DFT results

Compound, Symmetry, experiment, Theory, Remark, Cell volume per atom [A^3/atom]
CdCu2GeS2Te2, P1, -, PBEsol+D3(BJ), -, 22.6
As2Cd2Sr, P-3m1, -, HSE06 hybrid DFT, -, 25.9
Ge3OSe5, P1, -, OFR2, -, 24.4
Pd5Sn, R32, -, DFT (PBEsol), -, 15.3
MoSSe2TeW, Cm, -, HSE06+D3, -, 21.1
ZrTa5Ru6, P2/m, -, r2SCAN meta-GGA, -, 15.9
B4Ir4La, P4_2/n, volume = 12.99 Å³/atom (diffraction), r2SCAN meta-GGA, -, 13.1
Cu2FeGe3, Cmmm, -, DFT (PBEsol), -, 14.5
BiCuTe3, Cmc2_1, -, HSE06 hybrid DFT, -, 32.4
Cu2GaRuSc4, R-3m, -, PET-OMAD-S (machine-learned potential), -, 16.8
CdO3Sr2, P-3m1, -, MACE-MPA-0 (machine-learned potential), -, 16.1
AlAs3Ga2In3Sb3, P31m, -, vdW-DF2, -, 32.9
NiAs-type ZrTe, P63/mmc, volume = 22.75 Å³/atom (diffraction), r²SCAN+SOC, -, 24.1
AgCl3Co, Cmc2_1, -, r²SCAN+D3(BJ), not the ground state, 23.5
Au4La2Ni3, Fmmm, -, r2SCAN meta-GGA, -, 18.4
Al5B2GaIn2P10, Cm, -, PET-OMat-S (machine-learned potential), -, 20.0
BHf2Ir6, Fm-3m, -, MACE-MPA-0 (machine-learned potential), -, 14.7
Al3Ga3N5P, P1, -, PET-OMat-S+D3(BJ) (machine-learned potential), -, 12.2
In2Rb2SSe3, Pm, -, DFT (PBEsol), -, 27.4
GaIn2Sb3, P-4m2, -, PET-OMAD-S (machine-learned potential), -, 32.5
manganese monogermanide (MnGe), P6/mmm, -, SevenNet-l3i5 (machine-learned potential), -, 14.5
Ag6AsO6P, R3, -, DFT (PBEsol), -, 13.6
Fe4Mo, I4/m, -, MACE-MPA-0 (machine-learned potential), -, 12.5
FHK2, R-3m, -, HSE06 hybrid DFT, -, 20.8